Computed values

| formula | symmetry | system | functional | remark | result | experimental value |
|---|---|---|---|---|---|---|
| MoSSe | P-6m2 | +0.5% uniaxial strain along [0001] | GW (G0W0 from PBE) | - | theoretical E_gap 1.11 eV | MoSSe (P3m1): optical gap 1.78 eV (film, 1 layer, 0 K, photoluminescence of the neutral exciton) |
| ZrTe₂ | P-3m1 | under 2 GPa pressure | PBE+D3(BJ) | - | electronic density of states near the Fermi level (within about 0.2 eV) 0.349 states/eV per atom; ⟨vF⟩ 5.728 10⁵ m/s; direction-averaged Drude plasma frequency 3.538 eV; bare in-plane plasma frequency ωp,ab 3.987 eV; c-axis Drude plasma frequency 2.398 eV; ρ0λ averaged over transport directions 24.24 10⁻¹⁶ Ω m² | - |
| SrPbZr2O6 | Pmm2 | on the lattice of BaPbZr2O6 | GGA-PBE | - | average distance from each atom to its closest neighbor 2.175 Å; mean Sr-site bond distance (CN = 12) 2.967 Å | - |
| In2GaAlO6 | R3 | +3% biaxial strain in the (0001) plane, other dimensions held | RPBE | - | directionally averaged hole effective mass (harmonic mean) 2.793 m_0; total energy per atom referenced to zero strain 24.73 meV per atom; mean biaxial stress (tension positive) 11.10 GPa | - |
| ordered AlTe₀.₂₅Se₀.₂₅S₀.₅ | P3m1 | - | PBE+D3(BJ) | - | mean atomic volume 24.3 Å³ per atom | - |
| ZrC | P6₃mc | - | HSE06@PBE | - | theoretical E_gap 1.23 eV | - |
| MnP-type PtSi | - | -2.25% (010) biaxial strain | GGA-PBEsol | - | electronic density of states near the Fermi level (within about 0.2 eV) 0.216 states/eV per atom; total energy per atom referenced to zero strain 11.57 meV per atom; mean biaxial stress (tension positive) -5.896 GPa | - |
| TiMn₂ Laves phase | - | - | GGA-PBE | doubtful | total magnetic moment per atom 0.00 μ_B/atom | - |
| W₂MoSi₆ | C222 | +1% (001) biaxial strain | PET-OMAD-S+D3(BJ) (machine-learned potential) | without LO-TO splitting | highest phonon wavenumber at q = 0 (without LO–TO splitting) 432 cm^-1 | - |
| CoPt₂NiSi₄ | Pm | - | r²SCAN | - | mean atomic volume 13.4 Å³ per atom | - |
| ZrTi₂FeNi₂ | P2₁/m | +1% (001) biaxial strain | GGA-PBEsol | - | maximum first-shell Fe–neighbour separation r_max 3.025 Å; out-of-plane strain ε⊥ for the (001) orientation -1.083 % | - |
| Sn3Ge2SiN8 | Pm | +2% biaxial strain in the (001) plane, other dimensions held | GGA-PBEsol | - | total energy per atom referenced to zero strain 11.24 meV per atom; mean biaxial stress (tension positive) 6.415 GPa | - |
| NaYF4 | R-3m | at 5 GPa | LDA | - | theoretical E_gap 6.98 eV | - |
| ordered Mo₀.₅W₀.₅Se₂ | - | 2D sheet | GGA-PBE | - | valence band maximum below the vacuum level 5.22 eV | - |
| Si2N2O | Cmc21 | - | GGA-PBE | - | directionally averaged hole effective mass (harmonic mean) 2.375 m_0 | - |
| CdAl₂SnO₆ | P-3m1 | - | r2SCAN+D3(BJ) | - | cell length a 3.155 Å; lattice parameter c 13.37 Å; mass density 5.491 g cm⁻³; average distance from each atom to its closest neighbor 1.905 Å | - |